Calculated properties

When orthorhombic CdMnO<sub>5</sub>V (space group Pbam, orthorhombic) is calculated with DFT-r2SCAN, the volume is 11.3 Å³ per atom. We ran optB86b-vdW on monoclinic ordered GeSe<sub>0.5</sub>S<sub>0.5</sub> (space group P2<sub>1</sub>/m, monoclinic) and found that its volume is 22.0 Å³ per atom. We ran DFT-r2SCAN on Ti2TaN3 (space group P63/mmc) and found that its volume is 9.9 Å³ per atom. When rhombohedral ordered Cd<sub>0.5</sub>Zn<sub>0.5</sub>Te<sub>0.5</sub>Se<sub>0.5</sub> (space group R3m, rhombohedral) is calculated with DFT-r2SCAN, the volume is 28.7 Å³ per atom. We ran r2SCAN+rVV10 on Na2GeICl3 (space group Imm2) and found that its volume is 27.1 Å³ per atom. We ran DFT-r2SCAN on monoclinic CsInTe<sub>3</sub>Zn (space group C2/c, monoclinic) and found that its volume is 38.8 Å³ per atom. We ran DFT-r2SCAN on orthorhombic S<sub>2</sub>SeZn (space group Ama2, orthorhombic) and found that its volume is 23.3 Å³ per atom. We ran r2SCAN+rVV10 on orthorhombic Cr<sub>2</sub>CuN<sub>5</sub>P<sub>2</sub> (space group Cmc2<sub>1</sub>, orthorhombic) and found that its volume is 10.1 Å³ per atom. We ran r2SCAN+rVV10 on tetragonal Nd<sub>3</sub>S<sub>4</sub> (space group I-42d, tetragonal) and found that its volume is 22.6 Å³ per atom. Experimentally, Nd3S4 (I-43d) has a volume of 22.13 Å³/atom (diffraction). When ZnSb2 (space group P21/c) is calculated with r2SCAN+rVV10, the volume is 30.5 Å³ per atom. When tetragonal ORb<sub>10</sub> (space group P4/m, tetragonal) (no spin) is calculated with DFT-r2SCAN, the volume is 76.9 Å³ per atom. When monoclinic ordered Cd<sub>0.15</sub>Zn<sub>0.85</sub>O (space group Pm, monoclinic) is calculated with DFT-HSE06, the volume is 12.5 Å³ per atom. We ran DFT-r2SCAN on orthorhombic B<sub>4</sub>CaFe (space group Pbam, orthorhombic) and found that its volume is 9.4 Å³ per atom. When tetragonal MgNb<sub>2</sub>O<sub>6</sub> (space group P4<sub>2</sub>/mnm, tetragonal) is calculated with DFT-r2SCAN, the volume is 11.4 Å³ per atom. Experimentally, MgNb2O6 (Pbcn) has a volume of 11.31 Å³/atom (diffraction). When cubic GePtS (space group P2<sub>1</sub>3, cubic) is calculated with r2SCAN+rVV10, the volume is 16.9 Å³ per atom. When trigonal C<sub>3</sub>Nb<sub>4</sub>S<sub>2</sub> (space group P-3m1, trigonal) is calculated with vdW-DF3-opt2, the volume is 13.5 Å³ per atom. We ran DFT-r2SCAN on Y6Al2CH (space group Fm-3m) and found that its volume is 22.4 Å³ per atom. When triclinic As<sub>4</sub>PdS<sub>2</sub>Se<sub>6</sub>Tl<sub>2</sub> (space group P-1, triclinic) is calculated with r2SCAN+rVV10, the volume is 26.1 Å³ per atom. When V2O4F (space group C2/m) is calculated with r2SCAN+U+rVV10, the volume is 12.9 Å³ per atom. We ran r2SCAN+rVV10 on rhombohedral CuISb (space group R-3m, rhombohedral) and found that its volume is 29.6 Å³ per atom. We ran r2SCANh on Cs3Hf3Ge3TaO16 (space group R3m) and found that its volume is 21.2 Å³ per atom. When rhombohedral OSn<sub>2</sub> (space group R-3m, rhombohedral) is calculated with DFT-r2SCAN, the volume is 31.8 Å³ per atom. We ran DFT-r2SCAN on SrScS2 (space group R-3m) and found that its volume is 21.8 Å³ per atom. We ran DFT-r2SCAN on monoclinic Al<sub>6</sub>Ni<sub>5</sub>O<sub>14</sub> (space group C2/m, monoclinic) and found that its volume is 9.3 Å³ per atom. When trigonal C<sub>4</sub>LiO<sub>2</sub>Ti<sub>5</sub> (space group P-3m1, trigonal) is calculated with DFT-r2SCAN, the volume is 9.8 Å³ per atom. We ran DFT-r2SCAN on cubic O<sub>7</sub>PbV<sub>2</sub> (space group Pa-3, cubic) and found that its volume is 18.0 Å³ per atom. We ran r2SCANh on Na2Zn4W4SiO16F6 (space group C2/m) and found that its volume is 11.5 Å³ per atom. When Hf8Tl3PbC4 (space group Pmm2) is calculated with DFT-r2SCAN, the volume is 17.8 Å³ per atom. When BaMn2Ge2 (space group I4/mmm) is calculated with DFT-r2SCAN, the volume is 21.9 Å³ per atom. When CdZnInOF5 (space group Pna21) is calculated with r2SCAN+rVV10, the volume is 12.7 Å³ per atom. When cubic Cu<sub>3</sub>Nb<sub>2</sub>O<sub>12</sub>Ti<sub>2</sub> (space group Pn-3, cubic) is calculated with r2SCAN+U, the volume is 10.8 Å³ per atom. We ran DFT-r2SCAN on Na3Mn6Ga2As6Te2 (space group P-3m1) and found that its volume is 24.4 Å³ per atom.